- MgZnIn4Se8 [R3m]: r2SCAN50 calculated Eg (direct) 3.246 eV
- HP-clinoenstatite magnesium metasilicate, +5.4% shear strain between [001] and [010]: HSE06 calculated Eg (direct) 6.776 eV, energy relative to the unstrained structure 8.854 meV atom⁻¹, shear stress 5.177 GPa [lab value: unstrained MgSiO3 (enstatite, Pbca): band gap = 8.8 eV (300 K, normal-incidence specular reflectance)]
- NaAgZnSnS4 [I-4], +3% biaxial strain in the (100) plane, other dimensions held: TASK calculated Eg (direct) 2.031 eV
- cinnabar-type mercuric selenide, +2.4% shear strain between [11-20] and [1-100]: r2SCAN+D3(BJ) (remark: doubtful: two programs disagree under rev-vdW-DF2) calculated Eg (direct) 1.074 eV [lab value: unstrained HgSe (F-43m): band gap = 0.0 eV (zero-gap material)]
- C2N2Te3 [Pnma]: LDA calculated Eg (direct) 1.282 eV
- Ge6H12N3OP [R3m]: HISS+SOC calculated Eg (direct) 4.356 eV
- SiBi4Te7 [P-3m1], -0.75% biaxial strain in the (0001) plane: LC-ωPBE calculated Eg (direct) 4.798 eV
- Pb3Cd2S5 [I4/mmm], -0.75% biaxial strain in the (100) plane: LDA calculated Eg (direct) 0.582 eV
- NaBSe2 [I-42d]: HSE06 calculated Eg (direct) 3.417 eV, harmonic average of the effective mass of holes over crystal directions 0.390 mₑ
- Mg2Cd3Se3Te2 [R3m], -4.5% biaxial strain in the (10-10) plane: HSE06 calculated Eg (direct) 1.032 eV
- Ba3SrMg2Si4O14 [Cm]: HSE06 calculated Eg (direct) 6.431 eV
- titania (TiO2) [Pnma]: WC calculated Eg (direct) 3.312 eV [lab value: TiO2 (anatase, I41/amd): smallest direct gap = 3.98 eV (experiment quoted from earlier work)]